compound, symmetry, system, theory, remark, result, experiment
B2NP, Pmc21, "S substituting for P, 1 in 16", LDA, doubtful: it includes the strain energy of another functional's geometry, substitution energy 1.2 eV, -
BaGaAlS4, P4/nbm, -, r²SCAN, -, elastic constant C33 102.0 GPa; elastic constant C44 18.01 GPa; Poisson's ratio (Hill average) 0.259; longitudinal speed of sound in a polycrystal 4.327 km/s; transverse speed of sound in a polycrystal 2.468 km/s; elastic Debye temperature 276.0 K, -
Pt2CuAl, P4/mmm, "neutral He interstitial, 32-atom cell, from the pure elements", BEEF-vdW, doubtful: it includes the strain energy of another functional's geometry, formation energy 4.7 eV, -
orthorhombic MgSiN2, Pna21, "Rh substituting for Mg, 1 in 8", PBEsol, -, net spin moment of the cell 1 μB; largest spin moment on one atom 0.524 μB, -
(100)-oriented tetragonal RbCaCl₃ surface, "I4/mcm, tetragonal", 11.0 Å film, PBEsol, -, ionization energy 7.0 eV, -
Sr8In2P, P-1, "neutral Sr vacancy (6-fold site), 33-atom cell", PBEsol, -, density of states within about 0.4 eV of the Fermi level 0.922 states/eV per atom, -
monoclinic ordered AgAlS₀.₅Se₁.₅, "C2, monoclinic", -, PBEsol, without LO-TO splitting, highest zone-center phonon 408 cm⁻¹, -
(110)-oriented cubic Rb₂KCoH₆ surface, "Fm3̄m, cubic", 8.8 Å film, HSE06, -, ionization energy 4.5 eV, -
orthorhombic CaAl₄, "Fmmm, orthorhombic", -, PBEsol, -, elastic Debye temperature 282.3 K, -
(101̄0)-oriented rhombohedral Li₂BaMg₂Si₂ surface, "R3̄m, rhombohedral", 6.5 Å film, PBEsol, -, mean distance to the nearest neighbour 2.712 Å; distance between the film's outermost nuclei 6.325 Å; shortest distance between two atoms 2.542 Å, -
Ga3Al5N7As, Cm, "neutral Al vacancy (site 5 of 5), 32-atom cell", mBEEF, -, density of states within about 0.4 eV of the Fermi level 0.215 states/eV per atom, -
orthorhombic Mg₂AgGaS₄, "Fmm2, orthorhombic", -, MN12-SX, -, computed band gap 3.2 eV, -
BaAg4Sb2, P42/mnm, "(100) surface, 4.2 Å film", HSE06, -, density of states within about 0.2 eV of the Fermi level 0.207 states/eV per atom, -
(110)-oriented tetragonal NiBiO₄ surface, "I4₁md, tetragonal", 4.7 Å film, r²SCAN, -, electron affinity 6.4 eV, -
trigonal Ta₅VCN₅, "P3m1, trigonal", "W replacing vanadium (W_V), 1 in 4", PBEsol, -, density of states within about 0.4 eV of the Fermi level 0.243 states/eV per atom, -
PrTiGe, P4/nmm, -, SevenNet-l3i5 (machine-learned potential), -, volume 23 Å³ per atom, volume 22.24 Å³/atom (diffraction)